Computed values

Crystal	Space group	System	measured	Method	Remark	Result
NbFeIrNi	Pmmm	Pd substituting for Ni, 1 in 8	-	r2SCAN	-	lattice parameter a 3.777 Å; lattice parameter b 3.786 Å; c lattice constant 3.789 Å; average bond length at the dopant site (12 nearest neighbors) 2.715 Å; change in cell volume per atom 1.122 %
Co1 O6 Sb2	P-31m, #162	-	a = 5.132, c = 4.552 Å (powder XRD)	r2SCAN	not the ground state	lattice parameter a 5.189 Å; c lattice constant 4.454 Å
Ga1 In5 P6	P3m1, #156	-	-	r2SCAN	-	lattice parameter a 4.113 Å; c lattice constant 20.33 Å
Ca6 Pt1 Rh1	Amm2, #38	-	-	r2SCAN	-	lattice parameter a 9.411 Å; lattice parameter b 4.073 Å; c lattice constant 12.69 Å
Cl6 Re1 Tl2	Fm-3m, #225	substitutional Zn on the Tl site, sublattice concentration 1/8	-	r2SCAN	not the ground state; doubtful	lattice parameter a 9.854 Å
Cd1 Pb3 Se6 Sn2	P1, #1	substitutional Li on the Pb site (site 1 of 3), sublattice concentration 1/6	-	r2SCAN	-	lattice parameter a 4.205 Å; lattice parameter b 7.415 Å; c lattice constant 11.23 Å; average bond length at the dopant site (6 nearest neighbors) 2.969 Å; change in cell volume per atom -3.498 %
MgCdSeTe	R3m	-	-	HSE06	-	lattice parameter a 4.434 Å; c lattice constant 21.77 Å
Sc2 Zn2 Zr3	R3m, #160	-	-	r2SCAN	-	lattice parameter a 4.823 Å; c lattice constant 21.58 Å; density 5.664 g/cc; mean nearest-neighbour (NN) spacing 2.826 Å; shortest interatomic contact 2.788 Å
CuTi2Sb3	P-4m2	Ge substituting for Sb (5-fold site), 1 in 12	-	r2SCAN	-	lattice parameter a 3.770 Å; c lattice constant 8.266 Å; change in cell volume per atom -0.860 %
wurtzite-stannite Cu2HgSiS4	-	substitutional Ga on the Hg site, sublattice concentration 1/4	-	r2SCAN	-	lattice parameter a 7.678 Å; lattice parameter b 6.401 Å; c lattice constant 6.220 Å; average bond length at the dopant site (4 nearest neighbors) 2.464 Å; change in cell volume per atom -0.489 %
Mg5SSe4	Immm	-	-	HSE06	-	lattice parameter a 3.824 Å; lattice parameter b 5.416 Å; c lattice constant 19.14 Å
As1 La1 Ni1 Rh1 Sn1	P4/nmm, #129	-	-	r2SCAN	-	lattice parameter a 4.322 Å; c lattice constant 10.35 Å
C1 Cr1 N1 Nb1	R3m, #160	-	-	PBEsol	-	lattice parameter a 3.059 Å; c lattice constant 14.39 Å; density 7.302 g/cc; mean nearest-neighbour (NN) spacing 2.082 Å; shortest interatomic contact 1.993 Å
perovskite CdSnO3	-	-	a = 5.575, b = 7.871, c = 5.459 Å (powder, on the paper's own axes)	r2SCAN	-	lattice parameter a 5.600 Å; lattice parameter b 7.904 Å; c lattice constant 5.475 Å
As3 In8 N3 P2	Pm, #6	substitutional S on the P site (site 2 of 2), sublattice concentration 1/4	-	r2SCAN	-	lattice parameter a 6.894 Å; lattice parameter b 3.990 Å; c lattice constant 13.30 Å; average bond length at the dopant site (4 nearest neighbors) 2.639 Å; change in cell volume per atom 0.288 %
I6 Rb1 Sc1 Tl2	R3, #146	substitutional Pb on the Tl site (site 1 of 2), sublattice concentration 1/6	-	r2SCAN	-	lattice parameter a 8.407 Å; c lattice constant 22.46 Å; average bond length at the dopant site (6 nearest neighbors) 3.272 Å; change in cell volume per atom -1.909 %
Cd3 Mg2 S2 Se3	Cm, #8	substitutional Ag on the Mg site (next to 1 S and 3 Se), sublattice concentration 1/6	-	r2SCAN	-	lattice parameter a 21.98 Å; lattice parameter b 4.193 Å; c lattice constant 5.930 Å; average bond length at the dopant site (4 nearest neighbors) 2.598 Å; change in cell volume per atom 0.059 %
Ga5P2Sb3	Imm2	-	-	HSE06	-	lattice parameter a 4.145 Å; lattice parameter b 20.70 Å; c lattice constant 5.867 Å; density 5.118 g/cc; mean nearest-neighbour (NN) spacing 2.462 Å; shortest interatomic contact 2.371 Å
ordered TiCl1.5Br1.5	P-62m, #189	-	-	r2SCAN+D3(BJ)	-	lattice parameter a 6.424 Å; c lattice constant 5.829 Å
Ge1 N2 Sc3	P63/mmc, #194	-	-	r2SCAN	-	lattice parameter a 3.219 Å; c lattice constant 18.69 Å
Ge1 Rh1 Sc1	Pnma, #62	substitutional Ti on the Sc site, sublattice concentration 1/8	-	r2SCAN	-	lattice parameter a 6.505 Å; lattice parameter b 4.089 Å; c lattice constant 7.412 Å; average bond length at the dopant site (16 nearest neighbors) 3.075 Å; change in cell volume per atom -1.245 %
In1 Sb1 Te3	P2/m, #10	-	-	r2SCAN+D3(BJ)	-	lattice parameter a 7.354 Å; lattice parameter b 4.248 Å; c lattice constant 10.50 Å; density 6.449 g/cc; mean nearest-neighbour (NN) spacing 2.968 Å; β angle of the conventional unit cell 103.5 deg
Al2 Cu2 Se3 Te1	C2, #5	-	-	HSE06	-	lattice parameter a 12.59 Å; lattice parameter b 5.738 Å; c lattice constant 5.759 Å; β angle of the conventional unit cell 116.4 deg
Ag1 Al2 Co2	R3m, #160	-	-	r2SCAN	-	lattice parameter a 2.741 Å; c lattice constant 31.11 Å
Ca1 Ir1 Pt1 Si2	Cmme, #67	-	-	r2SCAN	-	lattice parameter a 5.823 Å; lattice parameter b 5.827 Å; c lattice constant 10.01 Å
Ge3 N8 Si1 Sn2	Pm, #6	substitutional Bi on the Sn site (site 1 of 2), sublattice concentration 1/4	-	r2SCAN	-	lattice parameter a 8.225 Å; lattice parameter b 3.171 Å; c lattice constant 8.227 Å; average bond length at the dopant site (4 nearest neighbors) 2.148 Å; change in cell volume per atom 1.658 %
ordered ScSe0.25S0.75	Cmmm, #65	-	-	r2SCAN	-	lattice parameter a 7.482 Å; lattice parameter b 10.55 Å; c lattice constant 3.721 Å
TaW2B4	Immm	-	-	r2SCAN	-	lattice parameter a 3.090 Å; lattice parameter b 3.202 Å; c lattice constant 13.87 Å; density 14.32 g/cc; mean nearest-neighbour (NN) spacing 2.045 Å; shortest interatomic contact 1.821 Å
Ba2YFe3O8	P4/mmm	F substituting for O (site 3 of 3), 6.25% F	-	r2SCAN	not the ground state	lattice parameter a 3.916 Å; c lattice constant 12.10 Å; average bond length at the dopant site (2 nearest neighbors) 2.152 Å; change in cell volume per atom 1.737 %
wakefieldite (YVO4)	-	substitutional Rh on the Y site, sublattice concentration 1/6	-	HSE06	-	lattice parameter a 7.105 Å; c lattice constant 6.219 Å; average bond length at the dopant site (8 nearest neighbors) 2.318 Å; change in cell volume per atom -1.195 %
Ba2 O6 Os1 Y1	Fm-3m, #225	substitutional Hf on the Y site, sublattice concentration 1/4	-	r2SCAN	not the ground state	lattice parameter a 8.327 Å; average bond length at the dopant site (6 nearest neighbors) 2.113 Å; change in cell volume per atom -1.739 %
Co1 Ir9 Ti2	P4/mmm, #123	-	-	PBEsol	not the ground state	lattice parameter a 3.806 Å; c lattice constant 11.45 Å